DFT results

CoMnSb2As2 (space group Pm), +3.6% shear, axes [010] and [001]
functional: DFT-PBE
density of states within about 0.2 eV of the Fermi energy: 0.444 states/eV per atom
spin polarisation near the Fermi level: -34.99 %
max. atomic spin moment ms: 2.291 μB
elastic strain energy: 3.293 meV per atom
shear stress component: 1.564 GPa

ordered Mg0.25Zn0.75O (space group Amm2), -3.6% biaxial strain parallel to (010)
functional: SCAN
theoretical direct band gap: 1.624 eV
experiment: Mg0.25Zn0.75O (alloy, wurtzite, P63mc): band gap 3.8 eV (film, 300 K, optical absorption)

BeZnSe2 (space group P3m1), +3% shear strain between [0001] and [11-20]
functional: PET-OMat-S+D3(BJ) (machine-learned potential)
remark: without LO-TO splitting
top zone-centre optical mode: 517 1/cm

ordered GaP0.8As0.2 (space group R3m)
functional: GFN1-xTB (tight binding)
incompressibility: 66 GPa